rhombohedral Nb₅C₂N₃ (R-3m), +1.2% biaxial strain in the (0001) plane | PBEsol | density of states within about 0.2 eV of the Fermi level: 0.438 states/eV per atom | energy relative to the unstrained cell: 4.471 meV/atom | mean in-plane stress, positive in tension: 5.743 GPa
monoclinic ZnSnO₃ (zinc metastannate) (C2/m) | MACE-MPA-0 (machine-learned potential) (remark: without LO-TO splitting) | top optical phonon: 630 cm-1
orthorhombic Tl₂Cs₂Br₃Cl₃ (Fmm2), -1.6% uniaxial strain along [010] | PBEsol | volume: 35.6 Å³/atom
MoSSe, nanosheet, +2% biaxial strain in its plane | GFN1-xTB (tight binding) (remark: without LO-TO splitting) | top optical phonon: 363 cm-1
Nb2O5 (Pbam) | PBEsol (remark: doubtful) | hole mass (harmonic mean over directions): 4.729 m_e
monoclinic GaInCu₂O₄ (P2/m), -2% uniaxial strain along [100] | LDA | volume: 11.8 Å³/atom
triclinic Cu₃NiIr₂Co₂ (P1) | AM05 | net moment: 0.54 μB/atom
rhombohedral VNb₂Ti₂N₅ (R3m), +1.5% biaxial strain in the (0001) plane | LDA | density of states within about 0.2 eV of the Fermi level: 0.498 states/eV per atom | energy relative to the unstrained cell: 6.771 meV/atom | mean in-plane stress, positive in tension: 7.499 GPa
orthorhombic Ga₃As₂Sb (Imm2) | PBEsol | shear modulus (Hill average): 37.96 GPa | Young's modulus (Hill average): 94.24 GPa | Poisson's ratio (Hill average): 0.241 | Vickers hardness (empirical estimate): 5.732 GPa | longitudinal speed of sound in a polycrystal: 4.530 km/s | transverse speed of sound in a polycrystal: 2.645 km/s
Ga2AsSb (Pmn21) | PBEsol | bulk modulus: 58 GPa
monoclinic AlGa₂SbAs₂ (Cm), +2% biaxial strain in the (001) plane, other dimensions held | HSE06@PBE | theoretical band gap: 1.00 eV
2H-silicon carbide (P6₃mc), +1.5% biaxial strain in the (0001) plane, other dimensions held | r2SCAN (remark: without LO-TO splitting) | top optical phonon: 830 cm-1; vs observed: unstrained SiC (3C (zinc blende), F-43m): highest zone-centre phonon = 797.5 cm⁻¹ (292 K, FTIR reflectance)
cubic CrH₂ (chromium dihydride) (Fm-3m) | PBE (remark: not the ground state) | bulk modulus: 168 GPa
monoclinic Ta₃LuO₉ (P2₁/m), -2.25% biaxial strain in the (100) plane | r2SCAN (remark: doubtful) | mean electron mass: 1.58 m_e
monoclinic IrPtSi₂ (Pm), on the lattice of PtNiSi2 | r2SCAN | mean distance to the nearest neighbour: 2.364 Å | mean distance from the Ir site to its 10 nearest neighbours: 2.575 Å
monoclinic Ni₂PtCoSi₄ (Pm) | PBEsol | density of states within about 0.2 eV of the Fermi level: 0.276 states/eV per atom